HSE06 hybrid DFT run on tetragonal double perovskite Sr₂CdWO₆(001), top layer CdWO₄, then O, from the bulk band edges finished: valence band maximum below the vacuum level = 6.59 eV
r2SCAN+U run on melilite Sr₂CoSi₂O₇(110), top layer SiO, then 2 O, from the bulk band edges finished: valence band maximum below the vacuum level = 5.56 eV
HSE06 hybrid DFT run on half-Heusler LiAlSi(100), top layer Si, then LiAl, from the bulk band edges finished: valence band maximum below the vacuum level = 5.02 eV
HSE06 hybrid DFT run on monoclinic diselenium pentoxide (Se₂O₅) [No. 14], (100) face, top layer 2 O, then 3 O, from the bulk band edges finished: valence band maximum below the vacuum level = 9.16 eV
HSE06 hybrid DFT run on monoclinic Ge₂SeS(001) [No. 11], top layer Ge, then Se, from the bulk band edges finished: valence band maximum below the vacuum level = 5.02 eV [observed: Ge2SeS (alloy, Pnma): ionisation energy 5.6 eV (XPS)]
r2SCAN meta-GGA run on AgPtTeO6 [C2/c], (001) surface, ending in Ag over 3 O, from the bulk band edges finished: valence band maximum below the vacuum level = 5.00 eV
r2SCAN meta-GGA run on LaCu7O12 [Im-3], (211) surface, ending in O over O and O, from the bulk band edges finished: valence band maximum below the vacuum level = 7.21 eV
HSE06 hybrid DFT run on monoclinic Cu₂ZnSiTe₂S₂(001) [No. 5], top layer a half-occupied layer of Zn, then Te, from the bulk band edges finished: valence band maximum below the vacuum level = 5.57 eV
r2SCAN meta-GGA run on rhombohedral ScInF₆(101̄4) [No. 148], top layer 2 F, then ScInF₂, from the bulk band edges finished: valence band maximum below the vacuum level = 11.77 eV
r2SCAN+rVV10 run on Sr5CaTe6 [C2/m], (131) surface, ending in Sr5CaTe6 over Sr5CaTe6, from the bulk band edges finished: valence band maximum below the vacuum level = 4.68 eV
HSE06 hybrid DFT run on monoclinic SrSnS₂(100) [No. 14], top layer S, then Sn and S, from the bulk band edges finished: valence band maximum below the vacuum level = 5.74 eV
r2SCAN meta-GGA run on Ge3(PO4)F3 [P1], (1-11) surface, ending in O (out of OF) over GeOF, from the bulk band edges finished: valence band maximum below the vacuum level = 7.38 eV
r2SCAN meta-GGA run on tetragonal Ba₃GeO₅(001) [No. 130], top layer a half-occupied layer of Ba, then O, from the bulk band edges finished: valence band maximum below the vacuum level = 1.89 eV
HSE06 hybrid DFT run on tetragonal CuIn₃P₂S₂(001) [No. 115], top layer a half-occupied layer of Cu, then S, from the bulk band edges finished: valence band maximum below the vacuum level = 5.75 eV
HSE06 hybrid DFT run on monoclinic AgMo₃O₆(PO₄)₂(101̄) [No. 11], top layer O, then MoO₃, from the bulk band edges finished: valence band maximum below the vacuum level = 7.20 eV
r2SCAN meta-GGA run on tetragonal yttrium oxyfluoride(001), top layer a half-occupied layer of F, then Y, from the bulk band edges finished: valence band maximum below the vacuum level = 7.20 eV
HSE06 hybrid DFT run on CuGa3P2Se2 [P-4m2], (114) surface, ending in CuGa3P2Se2 over CuGa3P2Se2, from the bulk band edges finished: valence band maximum below the vacuum level = 5.41 eV
r2SCAN+U run on trigonal Ba₃Ta₂VO₉(011̄1) [No. 164], top layer Ba₃O₃, then Ta₂VO₆, from the bulk band edges (remark: The ionisation energy lies outside the usual range, so it may be wrong) finished: valence band maximum below the vacuum level = 1.26 eV
HSE06 hybrid DFT run on orthorhombic Bi₃TaO₇(001) [No. 20], top layer Bi₂O₃, then O, from the bulk band edges finished: valence band maximum below the vacuum level = 5.19 eV
r2SCAN+rVV10 run on tetragonal MgCdGe₂As₄(001) [No. 82], top layer a half-occupied layer of CdGe, then 2 As, from the bulk band edges finished: valence band maximum below the vacuum level = 5.05 eV
HSE06 hybrid DFT run on tetragonal Hf₇ZrO₁₆(001) [No. 119], top layer 4 O, then 4 Hf, from the bulk band edges finished: valence band maximum below the vacuum level = 9.06 eV
HSE06 hybrid DFT run on monoclinic AgInAl₄Se₈(100) [No. 5], top layer Se, then AlSe and AgInAl₂Se₄, from the bulk band edges finished: valence band maximum below the vacuum level = 6.46 eV
HSE06 hybrid DFT run on trigonal W₃Se₂S₄(0001) [No. 156], top layer S, then W, S and Se, from the bulk band edges finished: valence band maximum below the vacuum level = 5.45 eV
HSE06 hybrid DFT run on monoclinic Ca₂GaRuO₆(001) [No. 14], top layer 2 O, then GaRu, from the bulk band edges finished: valence band maximum below the vacuum level = 7.07 eV